DFT results

Formula; Symmetry; System; Theory; Remark; Average volume per atom [Å³/atom]; experiment
rhombohedral Ag₃Mn₃VS₈; R3̄m; -; r²SCAN; -; 18.2; -
orthorhombic LiSiNO; Pmmn; -; r²SCAN; -; 7.5; -
V2CrN; P63/mmc; -; r²SCAN; doubtful: a missing or small moment may come from starting with too little spin, or none; 10.8; -
LaSb2O4Cl; P4/mmm; -; PBEsol; -; 16.2; -
tetragonal Ba₂NiP₂; I4/mmm; -; PBEsol; -; 30.1; -
orthorhombic AgInS; Ima2; -; rev-vdW-DF2; doubtful: it relaxed to a cell whose proportions differ from the given one's by over 8%; 26.2; -
Mg2CdZnTe4; I-42m; -1% biaxial strain in the (001) plane; r²SCAN; -; 32.5; -
CrRh2Pb; I4/mmm; -; LDA; -; 15.0; -
Ti2Mo2C3; R-3m; -; r²SCAN; -; 11.5; -
rhombohedral WMoS₂Te₂; R3m; -; rev-vdW-DF2; -; 21.5; -
tetragonal Ti₂Ni₄InGa; P4/mmm; -; r²SCAN; -; 13.4; -
Al8PAs4Sb3; R3m; -; PBEsol; -; 24.9; -
hexagonal V₄ZnAlC₂; P6̄m2; [11̄00] axis strained uniaxially by +2%; r²SCAN; -; 12.0; -
monoclinic Cd₄SnSTe₂Se₂; C2/m; -; r²SCAN; -; 25.5; -
trigonal SiGe₃; P3m1; biaxially strained by +3% in the (0001) plane; PET-MAD-S 1.6 (machine-learned potential); -; 23.2; -
rhombohedral Cu₂TiCl₆; R3; -; rev-vdW-DF2; -; 21.7; -
3R-TaS2; R3m; +0.5% uniaxial strain along [1-100]; r2SCAN+D3(BJ); -; 19.5; unstrained TaS2 (Fmm2): volume 35.06 Å³/atom (diffraction)
MAX-phase V₂GaC; -; [11̄00] axis strained uniaxially by -1%; PBEsol; -; 11.5; -
tetragonal Sc₃AuIn₂; P4/mmm; -; LDA; -; 20.1; -
tetragonal CBrN; I4mm; -; LDA; -; 23.7; -
ZnNiO2; R3m; spins parallel; rev-vdW-DF2+U; -; 11.0; -
cubic Cs₂RbScF₆; Fm3̄m; -; HSE06; -; 21.1; -
hexagonal In₂TeSe; P6₃mc; -; r2SCAN+D3(BJ); -; 32.8; -
hexagonal Mn₂N; P6₃/mmc; -; optB88-vdW; -; 8.8; -